Computed values

Cs3Nb2Cl9 in No. 194 by r²SCAN+rVV10 → shear modulus 10 GPa, Young's modulus 24 GPa
double perovskite Pr2NiMnO6 by r²SCAN+U, with HSE06's ε∞ → static permittivity 19; vs experiment: static permittivity = 23 (dielectric measurement without dispersion)
CaZn2As2 in No. 164 by hybrid DFT (HSE06) → volume 21 Å³/atom; vs experiment: volume = 21.03 Å³/atom (diffraction)
molybdenum sulfide selenide (MoSeS) in No. 164 by strained cells' stresses (r²SCAN+rVV10) → longitudinal modulus, as AMSET was given it 90 GPa